Pb3HfNb2O9 (Cmmm) (-1.2% biaxial strain in the (001) plane) was studied in DFT (PBE), where its volume equals 13.7 A^3/atom.
TiTaNbN<sub>3</sub> (C2) was studied in r2SCAN meta-GGA, where its volume equals 10.3 A^3/atom.
Mn2CuZn (P4/mmm) was studied in PET-OMat-S (machine-learned potential) (remark: not the ground state), where its volume equals 13.4 A^3/atom.
InGaAlP<sub>3</sub> (Imm2) (-2% (001) biaxial strain) was studied in GFN1-xTB (tight binding), where its volume equals 22.7 A^3/atom.
Within PBE+D3(BJ), W<sub>4</sub>S<sub>3</sub>Se<sub>5</sub> (P3m1) (-3% (0001) biaxial strain) is found to have a volume of 17.9 A^3/atom.
TaHfSi<sub>2</sub> (R-3m) was studied in MACE-MPA-0 (machine-learned potential), where its volume equals 17.7 A^3/atom.
K<sub>3</sub>TaSb<sub>2</sub>O<sub>9</sub> (P-3m1) was studied in MACE-MPA-0+D3(BJ) (machine-learned potential), where its volume equals 12.8 A^3/atom.
Within PBE+D3(BJ), W2S3Se (P3m1) is found to have a volume of 18.0 A^3/atom.
BaSrHf₂O₆ (P4/mmm) was studied in DFT (PBE), where its volume equals 14.6 A^3/atom.
Ir<sub>11</sub>Ni (P-6m2) (at p = 2 GPa) was studied in PET-OMAD-S (machine-learned potential), where its volume equals 13.7 A^3/atom.
fluorite-type cobalt disilicide (uniaxially strained by +0.5% along [111]) was studied in DFT-LDA, where its volume equals 12.3 A^3/atom. Experimentally, unstrained CoSi2 (Fm-3m) has a volume of 12.87 Å³/atom (diffraction).
Sn<sub>2</sub>GeSi<sub>3</sub>N<sub>8</sub> (C2) (-1.6% (001) biaxial strain) was studied in PET-OMat-S (machine-learned potential), where its volume equals 11.5 A^3/atom.
Within SevenNet-l3i5 (machine-learned potential), ZrNbN<sub>2</sub> (P4/mmm) (-2.4% (110) biaxial strain) is found to have a volume of 11.2 A^3/atom.
Within RPBE, Ni2HfTiO6 (R3) is found to have a volume of 11.2 A^3/atom.
Ba<sub>3</sub>ZrTi<sub>2</sub>O<sub>9</sub> (P4mm) (uniaxially strained by +3% along [100]) was studied in rigid-ion Morse (force field) (remark: doubtful), where its volume equals 13.7 A^3/atom.
Within rev-vdW-DF2, AlB<sub>5</sub>N<sub>6</sub> (Amm2) (at p = 8 GPa) is found to have a volume of 8.6 A^3/atom.
Within rigid-ion Morse (force field), MnSnO3 (R3c) (-2% biaxial strain in the (0001) plane) is found to have a volume of 11.5 A^3/atom. In the lab, unstrained MnSnO3 (R-3) shows a volume of 12.02 Å³/atom (diffraction).
Ti<sub>2</sub>Sn (P6<sub>3</sub>/mmc) (at p = 10 GPa) was studied in DFT (PBEsol), where its volume equals 16.5 A^3/atom. As measured, Ti2Sn (P63/mmc) at ambient pressure has a volume of 17.81 Å³/atom (diffraction).
2H-copper aluminum dioxide (+2.4% (0001) biaxial strain) was studied in DFT (PBEsol), where its volume equals 10.3 A^3/atom. Experimentally, unstrained CuAlO2 (P63/mmc) has a volume of 9.99 Å³/atom (diffraction).
Within PET-OMAD-S (machine-learned potential), PbPt<sub>2</sub>S<sub>2</sub>Te (P-4m2) is found to have a volume of 23.9 A^3/atom.
Within PET-OMAD-S+D3(BJ) (machine-learned potential), Cd2Hg2Cl3I5 (Pmm2) (+3% biaxial strain in the (001) plane) (remark: doubtful: it relaxed to a cell whose proportions differ from the given one's by over 8%) is found to have a volume of 31.9 A^3/atom.
Within DFT (PBEsol), Mg<sub>2</sub>Cd<sub>2</sub>SeTe<sub>3</sub> (C2) is found to have a volume of 32.0 A^3/atom.
TaW<sub>2</sub>CN<sub>2</sub> (P-6m2) was studied in PET-OMAD-S (machine-learned potential), where its volume equals 10.3 A^3/atom.
MoSn<sub>3</sub>S<sub>8</sub> (R-3m) was studied in r2SCAN meta-GGA, where its volume equals 23.3 A^3/atom.